## MgHg4STe4 (I-4m2)
PBEsol results
average volume per atom: 32 A^3/atom

## W2N3 (P63/mmc)
optPBE-vdW results
average volume per atom: 12 A^3/atom

## IrCoSc$_8$ (P$\bar{1}$)
PET-OMat-S (machine-learned potential) results
average volume per atom: 21 A^3/atom

## PdV$_8$ (I4/mmm), at 3 GPa
SevenNet-l3i5 (machine-learned potential) results
average volume per atom: 14 A^3/atom

## Au$_8$SF$_6$ (R$\bar{3}$)
r2SCAN+D4 results
average volume per atom: 16 A^3/atom

## Hf$_2$CuSb$_3$ (P$\bar{4}$m2)
r2SCAN-L results
average volume per atom: 22 A^3/atom
experiment: volume 22.03 Å³/atom (diffraction)

## RhPt2Al4 (R-3m)
HSE06 results
average volume per atom: 15 A^3/atom

## CrMo$_2$VO$_6$ (R3), at 2 GPa
PBEsol results
average volume per atom: 10 A^3/atom

## SnInNaF$_6$ (P312), +1% biaxial strain in the (0001) plane
SevenNet-0 (machine-learned potential) results
average volume per atom: 19 A^3/atom

## CoPt3 (Pm-3m)
LDA results
average volume per atom: 14 A^3/atom
experiment: volume 14.06 Å³/atom (diffraction)

## NiCrBaAs$_2$ (I$\bar{4}$m2)
r²SCAN results
remark: doubtful
average volume per atom: 21 A^3/atom

## γ′-Co$_4$N
vdW-DF2 results
average volume per atom: 11 A^3/atom